Simulation summary

rhombohedral Ga4HgP4Se [R3m, rhombohedral]
functional: PBEsol
cell volume per atom: 21 Å³/atom

orthorhombic Ga3Hf2Nb3Ti3Zr [Cmm2, orthorhombic]
functional: BEEF-vdW
formation energy per atom: -0.2 eV/atom

hexagonal InPtTi [P6_3/mmc, hexagonal]
functional: r2SCAN
calculated energy gap: 0.0 eV

Zn2Cl3Br [Pmm2]
functional: PET-OMat-S+D3(BJ) (machine-learned potential)
lowest zone-centre optic mode frequency (negative when imaginary): 32.17 1/cm

Ti8Mg3Cd [C2/m]
functional: r2SCAN
formation energy per atom: 0.0 eV/atom

tetragonal LiNa2S4Ta [P-42m, tetragonal], -2% strain applied along the [100] axis
functional: LDA
energy relative to the unstrained structure: 1.455 meV/atom
uniaxial stress σ (positive in tension): -0.585 GPa

BaSrIrNiO6 [F-43m]
functional: PBEsol+SOC
highest spin magnetic moment among all atomic sites: 1.638 Bohr magnetons
maximum absolute local orbital moment: 0.110 Bohr magnetons

rhombohedral Hg2S5SeZn4 [R3m, rhombohedral], (0001)-plane biaxial strain: +2%
functional: PBEsol
cell volume per atom: 22 Å³/atom

2H-WS2 [P63/mmc], at 4.5 GPa
functional: vdW-DF-C09
calculated minimum direct band gap: 1.947 eV
observed: WS2 (P63/mmc) at ambient pressure: smallest direct gap = 1.97 eV (spectroscopic ellipsometry)

monoclinic BiSbSc2Se4Te2 [Cm, monoclinic]
functional: GW (G0W0 from r2SCAN)
calculated energy gap: 1.3 eV

hexagonal AuGaSSe [P6_3mc, hexagonal]
functional: r2SCAN+D3(BJ)-ATM
cell volume per atom: 23 Å³/atom

trigonal Pb2SSnTe2 [P3m1, trigonal], (0001)-plane biaxial strain: +1.6%
functional: r2SCAN
calculated energy gap: 0.7 eV

cubic RhRuZr2 [Fm-3m, cubic]
functional: LDA
cell volume per atom: 17 Å³/atom

CsCl-type AlRu, (110)-plane biaxial strain: -0.75%
functional: HSE06
remark: without LO-TO splitting
highest Γ-point phonon frequency: 333 1/cm

YKSTe [R3m]
functional: M06
calculated energy gap: 2.9 eV

tetragonal HfMgSc [I4mm, tetragonal]
functional: LDA+SOC
DOS near EF (about ±0.2 eV): 0.744 states/eV per atom
mean carrier speed at the Fermi energy: 2.782 10⁵ m/s

orthorhombic InO4V, (100)-plane biaxial strain: -1.5%
functional: r2SCAN
static dielectric constant κ: 9

Ca2Mn3As2O2 [I-4m2]
functional: PBEsol
compression modulus: 71 GPa

CuAl [P4/mmm]
functional: HSE06
calculated energy gap: 0.0 eV
observed: CuAl (C2/m): band gap = 0 eV (metallic, no gap)

cubic GeIr [P2_13, cubic], constrained to the CoGe lattice
functional: MACE-MPA-0 (machine-learned potential)
lowest zone-centre optic mode frequency (negative when imaginary): 131.6 1/cm

MgHfSiO5 [Cc]
functional: r2SCAN
lowest zone-centre optic mode frequency (negative when imaginary): 91.79 1/cm
ε∞ (isotropic average): 3.180
orientationally averaged refractive index in the long-wavelength limit: 1.783

tetragonal Ba2CP2Sc2 [I4/mmm, tetragonal]
functional: HSE06
calculated energy gap: 0.0 eV

orthorhombic O2Sr [Cmcm, orthorhombic], +2% (001) biaxial strain, out-of-plane dimension fixed
functional: r2SCAN+D3(BJ)
lowest zone-centre optic mode frequency (negative when imaginary): 90.41 1/cm
ε∞ (isotropic average): 2.633
orientationally averaged refractive index in the long-wavelength limit: 1.623

triclinic F2OSe [P1, triclinic], at p = 2 GPa
functional: LDA
calculated energy gap: 2.8 eV

MgZnO2 [Cmmm]
functional: r2SCAN0
calculated energy gap: 4.8 eV
observed: Mg0.5Zn0.5O (alloy): band gap = 4.5 eV (film, metastable solid solution)

Ga2AlN2As [P3m1]
functional: HSE06
formation energy per atom: -0.4 eV/atom

SrPtWO6 [P312]
functional: PET-OMat-S (machine-learned potential)
compression modulus: 94 GPa

Cd3ZnSTe3 [P3m1]
functional: PET-MAD-S 1.6+D3(BJ) (machine-learned potential)
lowest zone-centre optic mode frequency (negative when imaginary): 25.45 1/cm
average lattice thermal conductivity at 300 K: 3.522 W/(m K)
phonon thermal conductivity κph in the plane normal to c at 300 K: 3.925 W/(m K)
c-axis component of the lattice thermal conductivity tensor at 300 K: 2.717 W/(m K)
isotopically pure lattice thermal conductivity κ_pure at 300 K, averaged over x, y and z: 3.581 W/(m K)

Mg2Sc2MoWO8 [C2/m], +1.5% uniaxial strain along [010]
functional: LC-ωPBE
remark: not the ground state; without LO-TO splitting
highest Γ-point phonon frequency: 659 1/cm

Zn2Cd2SeTe3 [Amm2]
functional: r2SCAN
maximum zone-centre vibrational frequency of the computational cell: 181.1 1/cm

tetragonal B2CS [I-42d, tetragonal]
functional: r2SCAN
average electron effective mass: 0.35 m0

MnZn3Te4 [P-42m], +1.6% biaxial strain in the (110) plane
functional: HSE06
net spin moment: 0.0 μB per atom